Task: estimate the SevenNet-0 (machine-learned potential) result for defect chalcopyrite cadmium gallium sulfide.
Answer: atomic volume 23.6 A^3/atom
When CdGa2S4 (I-4) is measured, the volume is 22.37 Å³/atom (diffraction).

Q: What does PBEsol give for hafnium titanate (P2₁2₁2)?
A: The atomic volume is 11.1 A^3/atom.

Q: What does PBEsol give for SrSeO3 (P21/m)?
A: The atomic volume is 15.0 A^3/atom.
In experiments on it, the volume is 15.29 Å³/atom (295 K, diffraction).

Q: What does vdW-DF-cx give for Hf₂Zr₂CN₃ (Cm) (4:4 superlattice)?
A: The atomic volume is 12.0 A^3/atom.

Q: What does MACE-MPA-0 (machine-learned potential) give for platinum?
A: The atomic volume is 15.7 A^3/atom.
As measured, Pt (Fm-3m) has a volume of 15.08 Å³/atom (diffraction).

Q: What does PBE give for Zn₂Cd₂S₂TeSe (Fmm2) (1:1 superlattice)?
A: The atomic volume is 26.4 A^3/atom.

Q: What does PET-MAD-S 1.6 (machine-learned potential) give for alpha-caesium tin bromide?
A: The atomic volume is 39.5 A^3/atom.

Task: estimate the PET-OMAD-S (machine-learned potential) result for Ti2MoWCN (Pmm2) (2 + 2 superlattice).
Answer: atomic volume 12.2 A^3/atom

Q: What does PET-MAD-S 1.6 (machine-learned potential) give for In₄AlGaAs₄Sb₂ (P3m1) (1:1 superlattice)?
A: The atomic volume is 28.7 A^3/atom.

Task: estimate the PET-OMAD-S (machine-learned potential) result for TaVNb2As2P2 (Pmn21) (2 + 2 superlattice).
Answer: atomic volume 15.7 A^3/atom

Q: What does PBE give for Rh (Fm-3m)?
A: The atomic volume is 14.0 A^3/atom.
In experiments on it, the volume is 13.75 Å³/atom (diffraction).

Q: What does PBE+D3(BJ) give for 1T-TiSeS (P3m1) (1:1 superlattice)?
A: The atomic volume is 19.3 A^3/atom.